Simulation summary

| compound | symmetry | case | theory | result | measured |
|---|---|---|---|---|---|
| (110) cubic Sc₃AsTe₃ surface | Pm-3m | - | r2SCAN+rVV10 | work function 4.62 eV | - |
| cubic GaMo₄S₈ | - | - | time-dependent LDA | main peak of electron energy loss by TDDFT 22.9 eV | - |
| monoclinic TeSeCl | C2/m | - | r2SCAN+rVV10 | calculated band gap 0.00 eV | - |
| monoclinic strontium aluminate | P2₁ | - | r2SCAN+rVV10 | bulk modulus 88 GPa | - |
| triclinic Lu₄Hf₃O₁₂ | P-1 | - | r²SCAN | Debye mean of the sound speeds 3.29 km/s; highest sound speed in any direction 5.87 km/s; lowest sound speed in any direction 2.41 km/s; acoustic impedance of a polycrystal 54.2 MRayl; least lattice thermal conductivity at 300 K by Cahill's model 1.02 W/(m K) | - |
| rhombohedral scandium carbodiimide | R-3c | temperature: 300, grain: 20, mass of: Sc, mass: 114.8 | Boltzmann equation in the hybrid HSE06, with Sc's mass set to 114.8 | mean lattice thermal conductivity at 300 K by the Boltzmann equation in HSE06, with one element's mass changed 4.96 W/(m K); lattice thermal conductivity in its best direction at 300 K by the Boltzmann equation in HSE06, with one element's mass changed 6.63 W/(m K); lattice thermal conductivity in its worst direction at 300 K by the Boltzmann equation in HSE06, with one element's mass changed 4.13 W/(m K); ratio of the best direction's lattice thermal conductivity to the worst's at 300 K by the Boltzmann equation in HSE06, with one element's mass changed 1.60; mean lattice thermal conductivity with one isotope of each element at 300 K by the Boltzmann equation in HSE06, with one element's mass changed 4.96 W/(m K); mean width of the phonons, as a share of their frequency, at 300 K by the Boltzmann equation in HSE06, with one element's mass changed 2.26 % | - |
| Lu2ZrO5 | Cmcm | - | DD-RSH-CAM with spin-orbit coupling | calculated band gap 7.35 eV | - |
| cubic ordered Hf₀.₅Zr₀.₅Mo₂ | F-43m | - | Ziman's formula (on r2SCAN's electron-phonon coupling, with PBEsol's spin-orbit correction) | rise of the phonon-limited resistivity with temperature at 300 K in r2SCAN, with any correction for spin-orbit coupling 0.371 % per K | - |
| tetragonal Ti₄NbN₄ | I4/m | - | r²SCAN | density 5.89 g/cm³; energy above competing phases 31 meV/atom; cohesive energy 6.63 eV/atom; states at Fermi level 0.43 per eV per atom | - |
| delafossite copper tantalum nitride | - | - | DD-r2SCANH with spin-orbit coupling | calculated band gap 1.14 eV | optical gap = 1.5 eV (powder, diffuse reflectance) |
| trigonal Mg₂CdO₃ | P-3m1 | - | r2SCAN+rVV10 | lattice thermal conductivity along a at 300 K by the Boltzmann equation in r2SCAN 12.65 W/(m K); lattice thermal conductivity along b at 300 K by the Boltzmann equation in r2SCAN 12.65 W/(m K); lattice thermal conductivity along c at 300 K by the Boltzmann equation in r2SCAN 8.71 W/(m K); free path beyond which half of the heat is carried at 300 K by the Boltzmann equation in r2SCAN 15.7 nm; mean lattice thermal conductivity with one isotope of each element at 300 K by the Boltzmann equation in r2SCAN 11.74 W/(m K); share of the heat-carrying phonons' scattering that is by four-phonon collisions at 300 K by the Boltzmann equation in r2SCAN 7.1 % | - |
| monoclinic Fe(SeO₃)F | P2₁/c | temperature: 300, mass of: F, mass: 300.0 | Boltzmann equation in r2SCAN+U, with F's mass set to 300 | mean width of the phonons, as a share of their frequency, at 300 K by the Boltzmann equation in r2SCAN+U, with one element's mass changed 2.31 %; share of the lattice thermal conductivity that is tunnelling between modes at 300 K by the Boltzmann equation in r2SCAN+U, with one element's mass changed 9.40 %; share of the heat-carrying phonons' scattering that is by four-phonon collisions at 300 K by the Boltzmann equation in r2SCAN+U, with one element's mass changed 11.6 %; free path beyond which half of the heat is carried at 300 K by the Boltzmann equation in r2SCAN+U, with one element's mass changed 69.5 nm | - |